formula; symmetry; case; method; cell volume per atom [Å³/atom]; experiment
SrH₂S₂; P-3m1; -; r²SCAN+rVV10; 21.6; -
ordered Zn₀.₂₅Cd₀.₇₅Te; Pm-3m; -; HSE06 hybrid DFT; 27.1; -
V4CoNi3Si4; Pmm2; -; PET-OMat-S (machine-learned potential); 13.7; -
C₁₆H₈N₂; P-1; at 4 GPa; HSE06+D3; 8.7; C16H8N2 (P-1) at ambient pressure: volume 10.40 Å³/atom (293 K, diffraction)
NiPd₃; Cmmm; -; HSE06 hybrid DFT; 14.4; -
IrGe; P6₃mc; -; PET-OMAD-S (machine-learned potential); 20.4; IrGe (Pnma): volume 15.37 Å³/atom (diffraction)
WAs₂; Cmc2₁; -1.5% uniaxial strain along [001]; DFT (PBEsol); 16.7; -
Nb₃CrAl₂B₂; P3m1; -; MS0; 14.2; -